Simulation summary

Task: estimate the rev-vdW-DF2 result for FeTaSe4 (space group P-6m2).
Answer: enthalpy of formation -0.52 eV per atom

Q: What does PET-OMat-S (machine-learned potential) give for eta-Fe5Si3 (-2.4% isotropic strain within the (0001) plane)?
A: The average volume per atom is 10.9 Å³ per atom.
In the lab, unstrained Fe5Si3 (P63/mcm) shows a volume of 11.58 Å³/atom (diffraction).

Q: What does rev-vdW-DF2 give for Ge2Ga2S5 (space group P-3m1)?
A: The unit-cell parameter a is 3.659 Å, the lattice parameter c is 15.00 Å, the ρ is 4.249 g/cm³ and the mean NN distance is 2.525 Å.

Task: estimate the MACE-MPA-0 (machine-learned potential) result for FeCoPd2 (space group Fm-3m).
Answer: elastic constant C11 117.5 GPa, elastic constant C12 185.4 GPa and elastic constant C44 104.2 GPa

Q: What does TPSS give for Pt5S4 (space group P2_1/c) (remark: doubtful: it includes the strain energy of another functional's geometry)?
A: The enthalpy of formation is -0.21 eV per atom.

Task: estimate the PET-MAD-S 1.6 (machine-learned potential) result for Si4GeSn3 (space group Cm) (+1% uniaxial strain along [100]).
Answer: average volume per atom 25.8 Å³ per atom

Task: estimate the r²SCAN result for half-Heusler yttrium platinum bismuthide.
Answer: average volume per atom 25.1 Å³ per atom

Q: What does PBE+U give for InCrF5 (space group Cmcm)?
A: The highest spin magnetic moment among all atomic sites is 3.780 Bohr magnetons.

Q: What does GGA-PBEsol give for AlBN2 (space group R3m)?
A: The static dielectric constant ε0 is 10.1.

Q: What does DFT-LDA give for PZT 50/50 (Pb2ZrTiO6) (space group Pmm2) (+1.5% isotropic strain within the (010) plane)?
A: The E_strain is 3.859 meV per atom and the average of the two in-plane principal stresses (tension taken as positive) is 2.991 GPa.

Q: What does GGA-PBEsol give for layered perovskite Sr2MoO4 (space group I4/mmm) (+0.8% biaxial strain in the (100) plane)?
A: The calculated energy band gap is 0.00 eV.
In the lab, unstrained Sr2MoO4 (I4/mmm) shows a band gap of 0 eV (a metal, no gap).

Q: What does GGA-PBEsol give for Cd3SeTe2 (space group P-6m2)?
A: The D(EF) is 0.312 states/eV per atom.

Q: What does r²SCAN+rVV10 give for PbLa2TiO6 (space group R32) (at a pressure of 6 GPa)?
A: The calculated energy band gap is 1.49 eV.

Q: What does RPBE give for Mn2Co3Pt3 (space group P-4m2) (remark: doubtful: it includes the strain energy of another functional's geometry)?
A: The enthalpy of formation is -0.16 eV per atom.

Task: estimate the PET-OMAD-S (machine-learned potential) result for Ta3Nb3Pb2 (space group R32) (remark: without LO-TO splitting).
Answer: highest-frequency Γ mode without LO–TO splitting 210 cm⁻¹

Q: What does GGA-PBE give for ScInN2 (space group P4/mmm) (remark: doubtful)?
A: The average ε∞ is 10.70.